DFT results

1. In$_{3}$Cu$_{5}$O$_{4}$ (space group #6), at 4.5 GPa: MACE-MPA-0 (machine-learned potential) volume 14.7 Å³ per atom
2. Mg$_{7}$V (space group #139), -1.2% biaxial strain parallel to (110): DFT-PBE volume 21.3 Å³ per atom
3. LiCuCl$_{2}$ (space group #123): PET-MAD-S 1.6 (machine-learned potential) volume 16.5 Å³ per atom
4. Cd2Zn2S3Se (space group P3m1): Stillinger-Weber (force field) volume 23.1 Å³ per atom
5. Li$_{2}$Sn$_{2}$O$_{5}$ (space group #37), [010] axis strained uniaxially by +1%: rigid-ion Morse (force field) volume 15.7 Å³ per atom
6. Co$_{3}$Pd (space group #123): EAM (force field) volume 12.2 Å³ per atom
7. HfRhGe (space group P-62m), -1% biaxial strain in the (0001) plane: DFT-r2SCAN volume 16.1 Å³ per atom
8. ordered MoS$_{1.5}$Te$_{0.5}$ (space group #156): PBE+D3(BJ) volume 18.8 Å³ per atom
9. inverse Heusler Mn$_{2}$CoAl: DFT-PBE (remark: doubtful) volume 11.8 Å³ per atom
10. Mo$_{4}$S$_{3}$Se$_{3}$Te$_{2}$ (space group #6): PBE+D3(BJ) volume 19.8 Å³ per atom
11. B-Nb2O5 (space group C2/c): DFT-PBE volume 12.4 Å³ per atom [expt.: volume = 11.91 Å³/atom (diffraction)]
12. Mn$_{3}$Ni$_{3}$GeP$_{2}$ (space group #174): DFT-PBE volume 12.0 Å³ per atom
13. W$_{2}$MoSi$_{6}$ (space group #21), +2.4% biaxial strain parallel to (100): AM05 volume 13.7 Å³ per atom
14. ordered As$_{2}$Se$_{0.5}$S$_{0.5}$ (space group #164): PBE+D3(BJ) (remark: doubtful: it relaxed to a cell whose proportions differ from the given one's by over 8%) volume 20.6 Å³ per atom
15. SrAgNiAs$_{2}$ (space group #119), +2% biaxial strain parallel to (001): DFT-PBEsol volume 19.5 Å³ per atom
16. RuCoPtSi$_{6}$ (space group #107): PET-OMat-S (machine-learned potential) volume 14.8 Å³ per atom